hexagonal Na3Sb (P63/mmc) / LDA (remark: doubtful: it includes the strain energy of another functional's geometry) / formation energy -0.44 eV per atom [lab value: formation enthalpy -197.5 kJ/mol (298 K)]
trigonal YLuO3 (P3m1) / GGA-PBE / volume 13.4 Å³ per atom
calcite-type InBO3 (R-3c), N substituting for O, 16.7% N / LDA / net spin moment of the cell 1 μB / largest spin moment on one atom 0.420 μB
WMoS4 (Cm), sheet, 1 layer / PBE+D3(BJ) / ionization potential 5.81 eV
cubic Ti4Co4SbAs3 (P-43m) / GGA-PBEsol / volume 14.7 Å³ per atom
(0 0 1) monoclinic MgGeO3 surface (C2/m), d_slab = 12.5 Å / LDA (remark: doubtful: it includes the strain energy of another functional's geometry) / surface energy 0.92 J/m²
(1 1 0) orthorhombic CuSi2N3 surface (Cmc21), d_slab = 9.5 Å / r²SCAN / mean distance to the nearest neighbour 1.731 Å / distance between the film's outermost nuclei 8.207 Å / shortest distance between two atoms 1.648 Å
(11-20) trigonal In2GaAlN4 surface (P3m1), d_slab = 6.7 Å / PBE0@PBE / ionization potential 6.56 eV
MgAg3, (111)-oriented film, approx. thickness 7 Å, Pb instead of the outermost Mg / LDA (remark: doubtful) / density of states within about 0.2 eV of the Fermi level 0.345 states/eV per atom
monoclinic InGa4AlN6 (Cm), neutral interstitial O (O_i), 36 atoms/cell / HSE06@PBE / calculated widest gap near the Fermi level 2.603 eV / calculated gap between filled and empty levels 2.603 eV
trigonal VTiMo2N4 (P-3m1) / GGA-PBEsol / lattice constant a 2.817 Å / lattice constant c 10.93 Å
TiMoS4 (P-6m2), As substituting for S (next to 3 Ti), 1 in 16 / PBE+D3(BJ) / substitution energy 2.19 eV
(11-20) trigonal SnSi2Ge3 surface (P3m1), H-terminated 6.2 Å slab / GGA-PBE / electron affinity 3.38 eV
α-TeO2, neutral O vacancy (V_O), supercell of 24 atoms, under oxygen-rich conditions / GGA-PBEsol / formation energy 2.72 eV
CoNi3Al4 (Im-3m) / GGA-PBEsol / density of states within about 0.4 eV of the Fermi level 0.521 states/eV per atom / spin polarisation near the Fermi level -10.58 % / shear modulus (Hill average) 74.06 GPa / Young's modulus (Hill average) 194.7 GPa / largest spin moment on one atom 0.584 μB / energy of mixing from CoAl and NiAl in the Pm-3m structure 15.87 meV/atom
orthorhombic W3Ge2Si4 (Fmm2), neutral Si vacancy (V_Si) (next to 5 Si and 5 W), 27-atom simulation cell, with respect to the elemental phases / GGA-PBEsol / formation energy 2.81 eV
Ru3Sb (Pm-3m), (111) surface, 6.8 Å film / RPBE / work function 4.10 eV
(0 1 0) monoclinic AuGaO3 surface (Cc), d_slab = 12.5 Å / GGA-PBEsol / surface energy 0.64 J/m²
(1 0 0) monoclinic Pd5Cu2 surface (C2/m), d_slab = 5.5 Å / WC / calculated band gap 0.00 eV
(0 0 1) cubic NaAsF6 surface (Fm-3m), d_slab = 8.1 Å / GGA-PBEsol / mean distance to the nearest neighbour 1.823 Å / distance between the film's outermost nuclei 7.835 Å / shortest distance between two atoms 1.729 Å
ZnTe, (10-10) film, about 7 Å thick / GGA-PBEsol / electron affinity 3.42 eV
CaC2-type LuC2 (I4/mmm) / r²SCAN / density of states within about 0.2 eV of the Fermi level 0.223 states/eV per atom / mean Fermi velocity 10.44 10⁵ m/s
(1 0 0) monoclinic Cu3In2AlO6 surface (C2/m), d_slab = 14.3 Å / GGA-PBE / ionization potential 5.66 eV
cubic ordered CdSe0.25S0.75 (P-43m) / GGA-PBE / shear modulus (Hill average) 16.60 GPa / Young's modulus (Hill average) 44.97 GPa / energy of mixing from CdS and CdSe in the F-43m structure 4.720 meV/atom